* Ga2TeSe [Cm]: SCAN computed widest gap near the Fermi level 1.159 eV, computed gap between filled and empty levels 1.159 eV [experimental value: GaTe0.5Se0.5 (alloy, monoclinic, C2/m): band gap = 1.8 eV (nanostructure, photoluminescence)]
* GaInO3 [R3c]: LAK (remark: doubtful: it includes the strain energy of another functional's geometry) energy of formation -2.1 eV per atom
* cubic dicadmium stannate, neutral Cd-site vacancy, 28-atom cell: r2SCAN meta-GGA net spin moment of the cell 2 μB, largest spin moment on one atom 0.189 μB
* rock salt lanthanum monoantimonide(001), 16.4 Å film: rev-vdW-DF2 (remark: doubtful: it includes the strain energy of another functional's geometry) surface energy 0.7 J/m²
* In2Ga4Sb3As3 [P3m1], neutral As-on-Sb antisite (site 2 of 3), 36-atom cell, from the pure elements: PBE+D3 (remark: doubtful: it includes the strain energy of another functional's geometry) defect formation energy -0.3 eV
* tetragonal ordered Ge0.5Si0.5O2(100) [P-42_1m], 4.3 Å film: DFT (PBE) ionization potential 8.6 eV
* monoclinic ordered Zr0.5Ti0.5Si2 [C2/m]: PET-OMat-S (machine-learned potential) volume 16 Å³ per atom
* orthorhombic GeSi2N4 [Imma], O substitutional on N (next to 1 Ge and 3 Si), 1 in 16: DFT-LDA computed widest gap near the Fermi level 1.728 eV, computed gap between filled and empty levels 0.000 eV
* GaAl4P5 [I-4], (100) surface, 8.7 Å film: r2SCAN meta-GGA (remark: doubtful: it includes the strain energy of another functional's geometry) surface energy 1.7 J/m²
* beta-SrSi2 [I41/amd], Ba substituting for Sr, 1 in 10: r2SCAN meta-GGA lattice constant a 4.475 Å, lattice constant c 13.84 Å, mean distance from the doped site to its 12 nearest neighbours 3.356 Å, change in volume per atom 1.335 %
* hexagonal MoAl5 [P6_322], neutral antisite Al on the Mo sublattice, 48-atom cell, Mo-rich: PET-OMat-S (machine-learned potential) defect formation energy 2.7 eV
* rhombohedral ordered In1.5Al0.5O3 [R3]: r2SCAN meta-GGA lattice constant a 5.334 Å, lattice constant c 14.08 Å
* monoclinic ordered BiBr0.5I2.5 [Cm]: PET-OMat-S+D3(BJ) (machine-learned potential) (remark: without LO-TO splitting) top optical phonon 145 cm⁻¹
* trigonal TaNbN [P31m], neutral N-site vacancy (site 2 of 2), 27-atom cell: TPSS density of states within about 0.4 eV of the Fermi level 0.460 states/eV per atom
* tetragonal Ga3AsSb2(100) [I-4m2], 6.3 Å film: HSE06 hybrid DFT electron affinity 4.5 eV
* monoclinic Tl4O3 [P2_1/m], two-dimensional crystal, 2 layers: DFT-LDA ionization potential 4.8 eV
* layered hexagonal AlN [P63/mmc], (10-10) surface, 11.4 Å film: DFT (PBE) ionization potential 4.6 eV [experimental value: AlN (P63mc): ionisation energy = 9.5 eV (air-exposed epitaxial film, unchanged after sputter and anneal, synchrotron ARUPS)]
* half-Heusler LuPtBi [F-43m]: DFT (PBEsol) lattice constant a 6.582 Å [experimental value: a = 6.586 Å (295 K, powder X-ray diffraction refinement)]
* tetragonal bismuth oxysulphide(101) [I4/mmm], 11.1 Å film: DFT (PBEsol) ionization potential 4.9 eV
* InGaAl2P4 [Cm], (010) surface, 9.9 Å film: HSE06@PBE ionization potential 5.9 eV
* monoclinic ordered Ge1.5Si1.5N4 [C2], neutral N-site vacancy (site 3 of 4), 28-atom cell, from the pure elements: DFT (PBE) (remark: doubtful: it includes the strain energy of another functional's geometry) defect formation energy 3.8 eV
* monoclinic KO3Cl, neutral K-site vacancy, 40-atom cell: r2SCAN meta-GGA net spin moment of the cell 1 μB, largest spin moment on one atom 0.054 μB
* tetragonal germanium(IV) oxide(100), 20.1 Å film: DFT (PBE) computed band gap 1.5 eV [experimental value: bulk GeO2 (rutile, P42/mnm): band gap = 4.68 eV (10 K, optical absorption)]
* tetragonal ThSbTe [P4/nmm]: r2SCAN meta-GGA lattice constant a 4.452 Å, lattice constant c 9.170 Å